Simulation summary

## TaNb$_4$Mo (space group Cmmm, No. 65)
r²SCAN+SOC results
calculated band gap: 0.00 eV

## MoIr2Cu (space group I4/mmm)
r2SCAN results
density of states within about 0.2 eV of the Fermi level: 0.482 states/eV per atom
mean Fermi velocity: 5.523 10⁵ m/s
shear modulus (Hill average): 126.8 GPa
Young's modulus (Hill average): 333.9 GPa
elastic constant C11: 400.8 GPa
elastic constant C12: 247.1 GPa

## Si2Se (space group Cmcm), at 2 GPa
r²SCAN+rVV10 results
lowest optical phonon at the zone centre (negative if imaginary): 57.50 cm⁻¹

## MgSO$_4$ (space group I$\bar{4}$, No. 82)
r2SCAN results
remark: without LO-TO splitting
highest zone-center phonon frequency: 1152 cm⁻¹
experiment: MgSO4 (Pnma): highest zone-centre phonon = 1256 cm⁻¹ (powder, Raman spectroscopy)

## TaNb$_3$Ni$_2$ (space group Amm2, No. 38), -1.6% biaxial strain in the (100) plane
r2SCAN results
remark: without LO-TO splitting
highest zone-center phonon frequency: 263 cm⁻¹

## In4GaP4Sb (space group Imm2)
LDA results
volume: 25.3 Å³ per atom

## AlB2-type WB$_2$
LDA results
calculated band gap: 0.00 eV
experiment: WB2 (P63/mmc): band gap = 0 eV (metallic, no gap)

## Ca$_2$AsCl (space group P4/mmm, No. 123)
HSE06 results
calculated smallest direct gap: 0.899 eV

## Zr$_3$ScAg$_4$ (space group I4mm, No. 107)
AM05 results
remark: doubtful: it includes the strain energy of another functional's geometry
formation energy: -0.16 eV per atom

## Be2Cd3Se5 (space group R3m)
HSE06 results
calculated band gap: 1.85 eV

## rock-salt ScS (space group Fm-3m)
PBEsol results
density of states within about 0.4 eV of the Fermi level: 0.518 states/eV per atom

## Au$_3$AsS$_4$ (space group Pmn2$_1$, No. 31)
r²SCAN-L results
remark: doubtful: the gap is so narrow that the bands may be inverted
hole mass (harmonic mean over directions): 0.436 m_e

## LiAgPbF6 (space group P312)
PBEsol results
elastic constant C33: 43.53 GPa
elastic constant C44: 5.20 GPa
Poisson's ratio (Hill average): 0.427
longitudinal speed of sound in a polycrystal: 2.659 km/s
transverse speed of sound in a polycrystal: 0.949 km/s
elastic Debye temperature: 132.3 K

## SnSiC$_3$ (space group R$\bar{3}$m, No. 166), on the lattice of GeSiC3
r²SCAN-L results
density of states within about 0.2 eV of the Fermi level: 0.115 states/eV per atom

## rock-salt BaO (space group Fm$\bar{3}$m, No. 225), +1.2% biaxial strain in the (001) plane
r2SCAN results
density: 5.885 g/cm³
mean distance to the nearest neighbour: 2.748 Å
shortest distance from O to its first shell of neighbours: 2.748 Å
longest distance from O to its first shell of neighbours: 2.805 Å
strain normal to the (001) plane: -0.852 %
experiment: unstrained BaO (Fm-3m): density = 5.992 g/cm³

## Sr$_2$RuBO$_6$ (space group Fm$\bar{3}$m, No. 225)
r2SCAN results
remark: not the ground state
density: 6.133 g/cm³
mean distance to the nearest neighbour: 1.957 Å
lattice constant a: 7.459 Å
mean distance from the B site to its 6 nearest neighbours: 1.760 Å

## LiCaBr$_3$ (space group R3c, No. 161)
rev-vdW-DF2 results
formation energy: -2.11 eV per atom

## MgHgS$_2$ (space group P$\bar{4}$m2, No. 115)
PBEsol results
remark: doubtful
mean electronic relative permittivity: 6.443
mean lattice thermal conductivity at 300 K: 3.066 W/(m K)
lattice thermal conductivity across the c axis at 300 K: 3.625 W/(m K)
lattice thermal conductivity along the c axis at 300 K: 1.947 W/(m K)
mean lattice thermal conductivity at 300 K with a single isotope of each element: 3.104 W/(m K)
long-wavelength refractive index (mean over directions): 2.538

## ZnTi (space group P4/nmm, No. 129)
r2SCAN results
density of states within about 0.2 eV of the Fermi level: 0.817 states/eV per atom
mean Fermi velocity: 2.802 10⁵ m/s
Drude plasma energy (mean over directions): 4.063 eV
Drude plasma energy (in the basal plane): 4.502 eV
Drude plasma energy (along c): 2.998 eV
resistivity times mean free path, ρλ (mean over directions): 11.16 10⁻¹⁶ Ω m²

## HfZr$_3$O$_2$ (space group C2/m, No. 12)
r2SCAN results
mean distance from Zr to its 3 nearest neighbours: 2.294 Å
mean distance from Hf to its 3 nearest neighbours: 2.268 Å

## MoF$_5$ (space group C2/c, No. 15)
r²SCAN+rVV10 results
largest spin moment on one atom: 0.576 μB

## In$_3$Ga$_3$S$_3$Te$_2$Se (space group P31m, No. 157)
rVV10 results
remark: without LO-TO splitting
highest zone-center phonon frequency: 254 cm⁻¹

## Zr$_6$CSb (space group R$\bar{3}$, No. 148)
PBEsol results
lowest optical phonon at the zone centre (negative if imaginary): 64.45 cm⁻¹
resistivity from phonons at 300 K (in the basal plane): 100.6 μΩ cm
resistivity from phonons at 300 K (along c): 95.53 μΩ cm
electron-phonon coupling constant λ: 0.475
electrons' mean free path at 300 K: 2.775 nm

## Al$_3$BP$_3$As (space group Pmm2, No. 25), +0.75% biaxial strain in the (001) plane
MACE-MPA-0 (machine-learned potential) results
volume: 19.0 Å³ per atom